Computed values

- strontium monosilicide (I4<sub>1</sub>/acd, No. 142): r2SCAN formation energy from the elements -0.43 eV/atom [experimental value: SrSi (Cmcm): formation enthalpy = -103.4 kJ/mol (powder, 298 K, Knudsen effusion mass spectrometry and weight loss)]
- osarsite (OsAsS), elements: metals: r2SCAN lowest antisite pair formation energy 5.79 eV
- Ir<sub>2</sub>Si<sub>3</sub> (P-3m1, No. 164): HSE06 calculated E<sub>g</sub> 0.00 eV
- KGe<sub>3</sub>P<sub>3</sub> (C2/m, No. 12): r2SCAN+rVV10 net magnetic moment μ 0.00 μB/atom
- Zr2C (P-3m1), (0001) surface: r2SCAN+rVV10 surface energy γ 1.55 J m-2
- GeSi7C8 (P3m1): r2SCAN+rVV10 formation energy from the elements -0.23 eV/atom
- SiB<sub>2</sub>O<sub>5</sub> (C2, No. 5): HSE06 formation energy from the elements -2.63 eV/atom
- CdAl<sub>4</sub>As<sub>2</sub>Se<sub>4</sub> (C222, No. 21): r2SCAN+rVV10 shear modulus μ 26 GPa, elastic modulus 67 GPa
- V<sub>2</sub>SiO<sub>4</sub> (Fd-3m, No. 227), neutral vanadium-site vacancy (v<sub>V</sub>): r2SCAN+U ΔM<sub>tot</sub> per vacancy 1.02 μB
- NiV<sub>11</sub>O<sub>18</sub> (P1, No. 1): r2SCAN volume per atom 9.9 Å3/atom
- Ba<sub>7</sub>Ta<sub>6</sub>O<sub>21</sub> (P6<sub>3</sub>mc, No. 186): r2SCAN calculated density 8.12 g/cm^3, energy relative to competing phases 26 meV atom⁻¹, atomisation energy per atom 6.83 eV/atom, N(E<sub>F</sub>) 0.12 per eV per atom
- LiTiW<sub>3</sub>Si<sub>8</sub>N<sub>16</sub> (P-6m2, No. 187): r2SCAN formation energy from the elements -1.14 eV/atom